Computed values

SrNbWTe5 (P21/m)
functional: r2SCAN meta-GGA
volume per atom: 30.6 Å³/atom

Cu3ZnO4 (C222)
functional: r2SCAN meta-GGA
volume per atom: 11.0 Å³/atom

Zn3WO6 (C2)
functional: r2SCAN meta-GGA
volume per atom: 11.6 Å³/atom

Ba2NiThO6 (C2/m)
functional: r2SCAN meta-GGA
volume per atom: 15.3 Å³/atom

CaCuZnMnSe4 (Cm)
functional: r2SCAN meta-GGA
volume per atom: 23.1 Å³/atom

NdInVN3 (Pca21)
functional: r2SCAN meta-GGA
volume per atom: 14.9 Å³/atom

SnS3 (P-1)
functional: r²SCAN+rVV10
volume per atom: 25.2 Å³/atom

HfV2O5 (P21/c)
functional: r²SCAN+U
volume per atom: 10.7 Å³/atom

MgAl2TeSe3 (Pnma)
functional: r²SCAN+rVV10
volume per atom: 23.9 Å³/atom

Zr7C2 (C2/m)
functional: r2SCAN meta-GGA
volume per atom: 19.6 Å³/atom

Ni2Pd3H (I4/mmm)
functional: r2SCAN meta-GGA
volume per atom: 11.5 Å³/atom

K2ZnO(O2) (Cmc21)
functional: r2SCAN meta-GGA
volume per atom: 17.6 Å³/atom

MgSiP2 (P21/c)
functional: r2SCAN meta-GGA
volume per atom: 19.5 Å³/atom
expt.: MgSiP2 (I-42d): volume 20.65 Å³/atom (diffraction)

alpha-aluminium fluoride
functional: r2SCAN meta-GGA
volume per atom: 10.7 Å³/atom
expt.: volume 10.90 Å³/atom (diffraction)

BeCO3 (beryllium carbonate) (R-3c)
functional: r2SCAN meta-GGA
volume per atom: 7.1 Å³/atom

Ru2VO5 (P2/c)
functional: r²SCAN+U
volume per atom: 10.6 Å³/atom